Simulation summary

Calculations on ZnNi(BO3)2(11-26) surface (R-3) (no spin) with r²SCAN yield a surface energy of 1.94 J/m².
Calculations on Zr6InSb (Pm-3) with r²SCAN yield a largest atomic moment of 0.15 μB, a magnetisation of 0.12 T, a size of the spin polarisation at Fermi level of 8 % and a lead of parallel spins over the best other order of 6 meV per magnetic atom.
Calculations on the (110) face of GaO (gallium(II) oxide) (Pnnm) with r²SCAN yield an ionization energy of 7.20 eV.
Calculations on TiNbSi2Te2 (P4mm) (spin-orbit: if heavy) with Ziman's formula (on r2SCAN's electron-phonon coupling, with PBEsol's spin-orbit correction) yield a rise of the phonon-limited resistivity with temperature at 300 K in r2SCAN, with any correction for spin-orbit coupling of 0.382 % per K.
With r²SCAN, we obtain for Ta6MnFe17Ga8 (I4mm) a bulk modulus of 156 GPa.
With r2SCAN+rVV10, we obtain for the (110) face of NO2F (nitryl fluoride) (Cmc21) a surface energy of 0.11 J/m².
With DD-r2SCANH with spin-orbit coupling, we obtain for AlAsO4 (aluminium arsenate) (Cmmm) an excess of the least direct gap over the band gap by DD-r2SCANH of 0.00 eV.
Calculations on Sn23O44 (P2/m) with r²SCAN yield a density of 6.71 g/cm³, an energy above competing phases of 9 meV/atom and a cohesive energy of 4.82 eV/atom.
With r2SCAN+D4, we obtain for GeS2 (germanium(IV) sulfide) (P42/nmc) a magnetic moment of 0.00 μB per atom.
With r²SCAN, we obtain for CdZnSb3As (P21/c) a density of 5.50 g/cm³, an energy above competing phases of 14 meV/atom and a cohesive energy of 2.28 eV/atom.
With HSE06, we obtain for ZnWN2 (P-6m2) (no spin) a volume of 10.6 Å³ per atom.
With r²SCAN, we obtain for Sr2Nb2O7 (Cmc21) a largest coupling of a longitudinal thickness vibration of 12.5 %, a largest longitudinal piezoelectric strain coefficient of 24.3 pC/N, a largest longitudinal piezoelectric stress coefficient of 2.91 C/m², a largest transverse coefficient e31,f of a clamped film of 2.76 C/m², a largest longitudinal piezoelectric voltage coefficient of 61.7 mV m/N and a largest harvesting figure e31,f²/ε of 21.4 GPa.
With r²SCAN, we obtain for NaTi3W2Fe2Co3As6 (P3m1) a shear modulus of 62 GPa and a Young's modulus of 159 GPa.
Calculations on TiO2 (P321) with HSE06 yield a magnetic moment of 0.00 μB per atom.
With r2SCAN+rVV10, we obtain for Ga2Te3 (digallium tritelluride) (Cc) a shear modulus of 20 GPa and a Young's modulus of 49 GPa.
Calculations on NaAu3Ga4S8 (Pbam) with r2SCANh yield a computed band gap with spin-orbit coupling of 2.50 eV, a density of 5.34 g/cm³ and an energy above competing phases of 27 meV/atom.
With Boltzmann equation in r2SCAN+U, we obtain for KCuO2 (potassium cuprate(III)) (Cmcm) (temperature: 300) a mean lattice thermal conductivity at 300 K by the Boltzmann equation in r2SCAN+U of 6.22 W/(m K), a lattice thermal conductivity in r2SCAN+U at 300 K in the worst direction of 2.04 W/(m K), a ratio of the lattice thermal conductivity in r2SCAN+U at 300 K in the best direction to that in the worst of 6.5, a mean width of the phonons, as a share of their frequency, in r2SCAN+U at 300 K of 2.5 % and a share of the lattice thermal conductivity that is tunnelling between modes at 300 K by the Boltzmann equation in r2SCAN+U of 4.09 %.
Calculations on YSbTe4 (Pm) with optB86b-vdW yield a computed band gap of 0.00 eV.
Calculations on Sr6Mg23Cd (Fm-3m) with r2SCAN, harmonic yield a lowest optical phonon at Γ (negative if imaginary) by r2SCAN of 29 cm⁻¹, a highest phonon at Γ without the LO shift by r2SCAN of 265 cm⁻¹, a lowest phonon among the waves that double the cell (negative if imaginary) by r2SCAN of 11 cm⁻¹, a most imaginary phonon (negative, or 0 if there is none) by r2SCAN of 0 cm⁻¹, a top of the phonon spectrum by r2SCAN of 265 cm⁻¹ and a mean phonon frequency by r2SCAN of 150 cm⁻¹.
Calculations on Cs3TlSb2 (C2/m) with r²SCAN yield a formation energy of -0.49 eV per atom.
Experimentally, PON (alloy, I-42d) has a formation enthalpy of -371.7 kJ/mol (298 K, high-temperature solution calorimetry in sodium molybdate melt). Calculations on PON (phosphoryl nitride) (I212121) with HSE06 yield a formation energy of -1.22 eV per atom.
With phonons alone in r2SCAN, at 300 K, we obtain for MoH2 (molybdenum dihydride) (Fm-3m) a mean free path of electrons at 300 K in r2SCAN of 2.8 nm.
Calculations on Nb3C2H (Immm) with r²SCAN yield a logarithmic mean energy of the phonons that couple in r2SCAN of 29.4 meV, a London penetration depth without defects in r2SCAN of 55 nm, a coherence length without defects in r2SCAN of 3550 nm, a product of λ and the phonons' mean square energy in r2SCAN of 633 meV² and a thermodynamic critical field at 0 K of 1 mT.
With r²SCAN, we obtain for Cs6Ni3Sb2P4 (Cmcm) a magnetic moment of 0.00 μB per atom.